Computed values

crystal; symmetry; case; expt.; functional; remark; result
α-Ge3N4; -; -; -; PBEsol; doubtful; hole effective mass mh* harmonically averaged over directions 1.353 mₑ
CdLaYO4; I4mm; -; -; r²SCAN; -; hole effective mass mh* harmonically averaged over directions 1.200 mₑ
Mg4Cd3S4Se3; R3m; -; -; PBE; -; hole effective mass mh* harmonically averaged over directions 0.450 mₑ
TiZr2HfO8; Pm; ε_[100] = +3.6%, uniaxial; -; PBEsol; -; "hole effective mass mh* harmonically averaged over directions 2.609 mₑ; elastic strain energy 4.816 meV per atom; σ (uniaxial, tension positive) 2.304 GPa"
AlIn3Ga2N6; Amm2; -; -; r²SCAN; -; hole effective mass mh* harmonically averaged over directions 0.539 mₑ
antifluorite Li2Te; -; -; -; PBEsol; -; hole effective mass mh* harmonically averaged over directions 0.460 mₑ
AlBiLa2O6; P-6m2; using the La2YAlO6 cell parameters; -; r²SCAN; -; hole effective mass mh* harmonically averaged over directions 1.017 mₑ
AsSbSTe2; -; sheet; -; PBEsol; -; hole effective mass mh* harmonically averaged over directions 0.549 mₑ
WMoS2Se2; P-6m2; -; -; SCAN; -; hole effective mass mh* harmonically averaged over directions 0.725 mₑ
ordered AlP0.25As0.75; Cm; using the Ga4PAs3 cell parameters; -; PBEsol; -; hole effective mass mh* harmonically averaged over directions 0.324 mₑ
SiO2; Ima2; (100) plane strained biaxially by +0.75%; -; r²SCAN; doubtful; hole effective mass mh* harmonically averaged over directions 4.401 mₑ
Zn5CdS3Se3; Cm; (100) plane strained biaxially by +3%; -; PW91; -; hole effective mass mh* harmonically averaged over directions 0.370 mₑ
BN; P63/mmc; (0001) plane strained biaxially by -1%; -; LDA; doubtful; hole effective mass mh* harmonically averaged over directions 1.087 mₑ
HfSSe; Pm; (001) plane strained biaxially by -0.5%; -; PBE+D3(BJ); doubtful: the gap is so narrow that the bands may be inverted; hole effective mass mh* harmonically averaged over directions 0.262 mₑ
ScInAl2N4; P3m1; -; -; PBE; -; "hole effective mass mh* harmonically averaged over directions 0.734 mₑ; GH 70.34 GPa; Hill Young's modulus EH 183.3 GPa; C11 255.9 GPa; C12 104.2 GPa"
Bi2Te2Se; -; atomically thin sheet, ε_biax = +0.75% in plane; -; PBE+rVV10L; -; "hole effective mass mh* harmonically averaged over directions 0.605 mₑ; elastic strain energy 0.796 meV per atom; average in-plane stress (tensile positive) 0.551 N/m"
SnGeSi4N8; Pm; (001) plane strained biaxially by -3%; -; GFN1-xTB (tight binding); doubtful; hole effective mass mh* harmonically averaged over directions 4.348 mₑ
CsBiTi2O6; P4/mmm; -; -; SCAN; -; hole effective mass mh* harmonically averaged over directions 1.679 mₑ
TiZrHf2O8; P2; -; -; r²SCAN; doubtful; hole effective mass mh* harmonically averaged over directions 2.803 mₑ
Mo4SSeTe6; Pm; +0.5% uniaxial strain along [010]; -; PBE+D3(BJ); -; "hole effective mass mh* harmonically averaged over directions 1.286 mₑ; elastic strain energy 0.220 meV per atom; σ (uniaxial, tension positive) 0.691 GPa"
ordered In0.5Sc0.5N; P3m1; using the InGaN2 cell parameters; -; LDA; -; hole effective mass mh* harmonically averaged over directions 0.484 mₑ
VAg3O4; C2/c; (001) plane strained biaxially by -1.5%; -; PBEsol; -; "hole effective mass mh* harmonically averaged over directions 1.085 mₑ; elastic strain energy 1.371 meV per atom; avg. in-plane stress (+ = tension) -0.903 GPa"
MoWSe2Te2; P3m1; +2.25% [11-20]/[0001] shear strain; -; optB88-vdW; -; "hole effective mass mh* harmonically averaged over directions 1.103 mₑ; elastic strain energy 0.486 meV per atom; shear stress component 0.282 GPa"
NaK3S2O8; P-3m1; -; -; PBEsol; doubtful; hole effective mass mh* harmonically averaged over directions 4.415 mₑ
NbYO4; P-4m2; -; -; r²SCAN; -; hole effective mass mh* harmonically averaged over directions 1.456 mₑ
HfTiO4; P4/nbm; -1.6% biaxial strain in the (001) plane; -; PBEsol; doubtful; "hole effective mass mh* harmonically averaged over directions 2.844 mₑ; elastic strain energy 8.118 meV per atom"
ZrO2; Pbcn; +6.75% shear strain between [100] and [001]; -; PBEsol; -; "hole effective mass mh* harmonically averaged over directions 2.916 mₑ; elastic strain energy 19.62 meV per atom; shear stress component 7.314 GPa"
2H-WS2; P63/mmc; uniaxial [11-20] strain of -2.25%, laterally clamped; WS2 (single layer, P63/mmc): hole mass = 0.4 m_e (monolayer, film, 110 K, ARPES); LAK; -; hole effective mass mh* harmonically averaged over directions 0.669 mₑ
ZnPbS2; R-3m; (0001) plane strained biaxially by -3%; -; AM05; -; hole effective mass mh* harmonically averaged over directions 0.364 mₑ
ordered PtS1.75Te0.25; R3m; -; -; PBEsol; doubtful; hole effective mass mh* harmonically averaged over directions 1.197 mₑ
LiBO2; P21/c; -; -; revTPSS; -; hole effective mass mh* harmonically averaged over directions 2.038 mₑ
AlYO3; Pnma; ε_[001] = -1%, uniaxial; -; PBEsol; -; "hole effective mass mh* harmonically averaged over directions 1.003 mₑ; elastic strain energy 0.971 meV per atom; σ (uniaxial, tension positive) -2.870 GPa"